PBE run on LuScAuGa [F-43m] finished: density of states within about 0.2 eV of the Fermi level = 0.647 states/eV per atom, mean Fermi velocity = 3.835 10⁵ m/s
WC run on ordered NiGe0.5Si0.5 [No. 31], +3% biaxial strain parallel to (001), zero out-of-plane strain (remark: doubtful) finished: density of states within about 0.2 eV of the Fermi level = 0.318 states/eV per atom
PBEsol run on ordered Cs0.5Rb0.5F [No. 123] (remark: doubtful) finished: hole mass (harmonic mean over directions) = 1.638 m_e
PBE+U run on KBa3V4O12 [Pmmm] finished: magnetic moment = 0.15 μB/atom
PBE run on half-Heusler MnPdSb [No. 216], magnetic ordering: ferromagnetic finished: formation energy = -0.27 eV/atom
PBE run on ordered AlP0.25As0.25Sb0.5 [No. 6], same cell size and shape as Ga4PAsSb2 finished: mean distance to the nearest neighbour = 2.492 Å, mean distance from the Al site to its 4 nearest neighbours = 2.569 Å
r²SCAN+D3(BJ) run on ordered In0.75Ga0.25Se0.75S0.25 [No. 156], at p = 1 GPa finished: calculated smallest direct gap = 0.964 eV
PBEsol run on ordered Cd0.5Zn0.5O [No. 26], P1 chemical order, 67% hetero-pairs finished: calculated band gap = 0.00 eV
r²SCAN0 run on orthorhombic CaTiO3, +1% uniaxial deformation along [001], cell otherwise fixed finished: calculated band gap = 4.91 eV [lab value: unstrained CaTiO3 (Pnma): band gap 3.5 eV (approximate value)]
r2SCAN run on SiO2 [No. 5], (001)-plane biaxial strain: +2% finished: calculated band gap = 6.23 eV [lab value: unstrained SiO2 (amorphous, fused silica): band gap 9.0 eV (298 K)]
optB88-vdW run on Ti4CN [I-4m2], +1% biaxial strain in the (001) plane, other dimensions held finished: density of states within about 0.2 eV of the Fermi level = 0.561 states/eV per atom
HSE06@PBE run on Ba3PbNb2O9 [P63/mmc] finished: calculated smallest direct gap = 4.090 eV
PBE run on ordered In0.5Ga0.5As0.5Sb0.5 [No. 25] finished: elastic Debye temperature = 236.7 K
rSCAN run on ordered MoS0.25Se0.25Te1.5 [No. 156] (remark: doubtful: it includes the strain energy of another functional's geometry) finished: formation energy = -0.40 eV/atom
vdW-DF-cx run on Bi2RuFeO6 [No. 146] finished: density of states within about 0.2 eV of the Fermi level = 0.637 states/eV per atom, spin polarisation near the Fermi level = -11.41 %, largest spin moment on one atom = 3.701 μB
PBEsol+D3(BJ) run on RbBr [Pm-3m] (remark: without LO-TO splitting) finished: highest zone-center phonon = 91 cm-1 [lab value: RbBr (Fm-3m): highest zone-centre phonon 88 cm⁻¹ (film, far-infrared transmission)]
LAK run on cubic SrHfO3 [Pm-3m] finished: electron effective mass = 0.50 m_e
rev-vdW-DF2 run on CdCuO2 [P4/mmm] finished: volume = 11.7 Å³/atom
LDA run on HfSSe, free-standing 2D crystal (remark: doubtful) finished: electron affinity = 5.25 eV
PET-MAD-S 1.6 (machine-learned potential) run on TaSi3C4 [P3m1], +0.8% uniaxial strain along [0001] finished: volume = 11.3 Å³/atom
MACE-MPA-0 (machine-learned potential) run on NbTaSi [No. 46] finished: volume = 16.2 Å³/atom
GFN1-xTB (tight binding) run on Si5Ge4Sn [R3m], -0.8% biaxial strain in the (0001) plane finished: density of states within about 0.2 eV of the Fermi level = 0.089 states/eV per atom, energy relative to the unstrained cell = 1.435 meV/atom, mean in-plane stress, positive in tension = -1.153 GPa
PBE run on rock-salt SrO [Fm-3m], at 10 GPa finished: volume = 16.1 Å³/atom [lab value: SrO (Fm-3m) at ambient pressure: volume 17.19 Å³/atom (298 K, diffraction)]
PBEsol run on Pb2NiWO6 [No. 225], under uniaxial strain of +2% in the [001] direction (remark: doubtful) finished: hole mass (harmonic mean over directions) = 0.708 m_e
PET-OMat-S (machine-learned potential) run on FePdB2 [No. 74] finished: bulk modulus = 242 GPa
PBE run on Ag2CuPb [No. 187], at p = 4 GPa finished: density of states within about 0.2 eV of the Fermi level = 0.337 states/eV per atom
PBEsol run on FeCoPtNi [No. 6] finished: lattice constant a = 6.991 Å, lattice constant b = 2.611 Å, lattice constant c = 8.565 Å, density = 12.86 g/cm³, mean distance to the nearest neighbour = 2.484 Å, β of the conventional cell = 114.0 °
PET-OMAD-S (machine-learned potential) run on ordered Hf0.4Zr0.6N [No. 166] finished: shear modulus (Hill average) = 142.1 GPa, Young's modulus (Hill average) = 358.8 GPa, elastic constant C11 = 429.1 GPa, elastic constant C12 = 139.4 GPa, elastic constant C13 = 186.6 GPa, elastic constant C33 = 378.9 GPa
PBE run on Ta2MoCN2 [Amm2] finished: density of states within about 0.2 eV of the Fermi level = 0.183 states/eV per atom
r2SCAN run on HgZn2SeTe2 [No. 156] finished: electron effective mass = 0.05 m_e
PBEsol run on CsScCl4 [No. 137] finished: formation energy = -2.10 eV/atom
HSE06 run on Cd3Hg3S3TeSe2 [No. 157] finished: calculated band gap = 0.60 eV